Simulation summary

[r2SCAN] monoclinic CsCdI2Br (C2) (remark: doubtful: it includes the strain energy of another functional's geometry): ΔE vs. Pmmm order = 8.223 meV atom⁻¹
[r2SCAN] TaSnSe4, 2D form: density of electronic states g(E) within roughly 0.2 eV on either side of the Fermi level = 0.432 states/eV per atom
[PBEsol] cubic TiN (Fm-3m), with the lattice vectors of HfN: c44 = 135.1 GPa, polycrystalline Poisson's ratio ν (Hill average) = 0.146, longitudinal wave speed c_L in a polycrystal = 7.513 km/s, transverse wave speed c_T in a polycrystalline solid = 4.837 km/s, Debye temperature from elastic constants = 704.2 K [expt.: unstrained TiN (B1, Fm-3m): Debye temperature 636 K (calorimetric, computed per mole of metal atoms only, low-temperature specific heat); unstrained TiN (Fm-3m): Poisson's ratio 0.22 (ceramic), longitudinal speed of sound 9.4 km/s (Brillouin scattering), transverse speed of sound 5.72 km/s (Brillouin scattering); unstrained TiN (cubic, Fm-3m): C44 163 GPa]
[SevenNet-l3i5 (machine-learned potential)] rhombohedral Sn5Ge4C (R3m): bulk modulus B_0 = 60 GPa
[PBE] orthorhombic Mn2FeGe (Ama2): density of electronic states g(E) within roughly 0.2 eV on either side of the Fermi level = 0.776 states/eV per atom, spin polarization near the Fermi level = 14.01 %, largest atomic spin magnetic moment = 1.722 Bohr magnetons
[AM05] hexagonal TiAl (P-6m2), at a pressure of 12 GPa: calculated energy gap = 0.00 eV [expt.: TiAl (P4/mmm) at ambient pressure: band gap 0 eV (metallic, no gap)]
[PBEsol] wolframite-type ZnWO4, +1% equibiaxial strain in (001), other strain components zero: hole eff. mass (directional harmonic avg.) = 2.109 m₀
[PET-OMAD-S (machine-learned potential)] ScY2AlN4 (Cmmm): Voigt–Reuss–Hill shear modulus = 115.2 GPa, E_Hill = 282.7 GPa, polycrystalline Poisson's ratio ν (Hill average) = 0.227, longitudinal wave speed c_L in a polycrystal = 7.969 km/s, transverse wave speed c_T in a polycrystalline solid = 4.738 km/s, Debye temperature from elastic constants = 675.4 K
[PBEsol] orthorhombic InAl11 (Amm2): cell volume per atom = 17.1 Å³/atom
[PBEsol] monoclinic Co5Pd3 (C2/m): shortest center-to-vertex distance in the Pd coordination polyhedron = 2.510 Å, longest Pd bond length in the first coordination shell = 2.667 Å
[PBEsol] rock salt CdTe (Fm-3m): cell volume per atom = 27.0 Å³/atom [expt.: CdTe (F-43m): volume 34.01 Å³/atom (diffraction)]
[PBE] orthorhombic TaNbP2 (Pmm2), -0.8% [010] uniaxial strain: longest Ta bond length in the first coordination shell = 2.540 Å, mean transverse strain ε_trans = 0.302 %
[PBEsol] trigonal CdHgSe2 (P3m1): cell volume per atom = 28.7 Å³/atom
[optB88-vdW] monoclinic MgSnO2 (P2_1/m), +1.2% [001]/[010] shear strain: calculated energy gap = 1.79 eV
[WC] trigonal GaScO3 (P3m1): E_f = -2.68 eV per atom
[WC] hexagonal Ba2Ag2CS (P-6m2) (remark: doubtful: it includes the strain energy of another functional's geometry): E_f = -0.10 eV per atom
[GFN1-xTB (tight binding)] trigonal Al6PAs5 (P3m1): cell volume per atom = 21.6 Å³/atom
[PET-MAD-S 1.6 (machine-learned potential)] Sc3BN4 (R-3m): cell volume per atom = 9.9 Å³/atom
[rSCAN] orthorhombic Mg3Zn2S5 (Immm) (remark: doubtful: it includes the strain energy of another functional's geometry): E_f = -1.27 eV per atom
[PBE] In3Cu5O4 (C2/m): density of electronic states g(E) within roughly 0.4 eV on either side of the Fermi level = 0.097 states/eV per atom
[GLLB-SC] monoclinic ZrBr4 (P2/c), under biaxial strain of +1.5% in the (001) plane (remark: doubtful): m_e* = 2.73 m₀
[PET-OMat-S+D3(BJ) (machine-learned potential)] Mg3ZnO4 (P4/mmm): total energy with respect to the R-3m structure = -0.56 meV atom⁻¹
[vdW-DF] B2AlAs3 (Imm2): cell volume per atom = 17.7 Å³/atom
[PBE+U] Ni3MnGeO7 (P63): net magnetization = 0.00 Bohr magnetons per atom